First-principles data

[LAK] CaCu2S4Sr [P4/mmm, tetragonal] (remark: doubtful): electronic density of states near the Fermi level (within about 0.2 eV) = 0.249 states/eV per atom
[SevenNet-0 (machine-learned potential)] AlN, +1.2% uniaxial deformation along [0001]: volume = 10.7 A^3/atom; vs lab value: unstrained AlN (P63mc): volume 10.43 Å³/atom (diffraction)
[HSE06@PBE] Al5As6In2P [Cm, monoclinic], [100], [010] shear strain component = +3.6%: calculated minimum vertical band gap = 1.876 eV
[DFT (LDA)] CdMnSe2 [Pm, monoclinic]: volume = 25.1 A^3/atom
[DFT-PBEsol] AgBrClLi [P4/mmm, tetragonal]: bulk modulus B = 43 GPa
[PBE0] MgAgAs-type LuNiSb: calculated bandgap energy = 1.05 eV
[PW91] CN3Ti3W [P3m1, trigonal]: electronic density of states near the Fermi level (within about 0.2 eV) = 0.654 states/eV per atom
[DFT-PBE] As4Ga5P [I-4, tetragonal]: calculated minimum vertical band gap = 0.425 eV; vs lab value: GaP0.2As0.8 (alloy, F-43m): band gap 1.65 eV (300 K, direct, electroreflectance)
[GW (G0W0 from PBE)] cubic perovskite BaO3Ti, in the unit cell of PbTiO3: calculated bandgap energy = 3.13 eV; vs lab value: unstrained BaO3Ti (Pm-3m): band gap 3.41 eV (thermal gap from high-temperature equilibrium conductivity (above 600 C), conductivity minimum vs PO2)
[DFT-PBEsol] AlBNP [P3m1], on the lattice of AlBNAs: bulk modulus B = 123 GPa
[AM05] Co2Ni2GeSi3 [Pm]: formation energy per atom = -0.55 eV/atom
[DFT-r2SCAN] Al3HgLa [I4mm, tetragonal]: formation energy per atom = -0.45 eV/atom
[LAK] FeSTeZr6 [P-6, hexagonal] (remark: doubtful: it includes the strain energy of another functional's geometry): formation energy per atom = -0.48 eV/atom
[DFT-PBEsol] CHf2MoN2 [P3m1, trigonal], under biaxial strain of -1.5% in the (0001) plane: a = 3.124 Å, c-axis lattice parameter = 7.763 Å, mass per unit volume = 12.47 g/cc, average nearest-neighbor distance = 2.173 Å, minimum distance from N to its nearest neighbors = 2.150 Å, longest center-to-vertex distance in the N coordination polyhedron = 2.295 Å
[DFT-r2SCAN] Sr2RuSnO6 [I4/m]: largest single-site spin moment (m_max) = 1.150 Bohr magnetons
[GW (G0W0 from PBE)] HgPb2S2Se [P3m1, trigonal]: calculated minimum vertical band gap = 0.855 eV
[mBJ] gamma-AsLi3O4: calculated minimum vertical band gap = 6.546 eV
[DFT (LDA)] CdCl2 [R-3m, rhombohedral]: C33 = 24.47 GPa, C44 = 6.69 GPa, ν_VRH = 0.297
[WC] VWO5 [Pmn21] (remark: doubtful: it includes the strain energy of another functional's geometry): formation energy per atom = -2.36 eV/atom
[DFT (LDA)] NbWSi4 [C2/m]: calculated bandgap energy = 0.00 eV
[DFT-PBE] I6K2PbSn [P4/mmm, tetragonal]: mass per unit volume = 3.827 g/cc, average nearest-neighbor distance = 3.398 Å, a = 6.324 Å, c-axis lattice parameter = 12.64 Å, mean K-site bond distance (CN = 12) = 4.472 Å
[DFT-PBEsol] cubic Laves phase Au2Pb, +2% biaxial (001) strain at constant perpendicular cell length: avg. in-plane stress (+ = tension) = 4.051 GPa
[DFT-PBEsol] NiSiV [F-43m, cubic]: a = 5.432 Å, mass per unit volume = 5.708 g/cc, average nearest-neighbor distance = 2.352 Å
[DFT-r2SCAN] HfVW [Imma]: calculated bandgap energy = 0.00 eV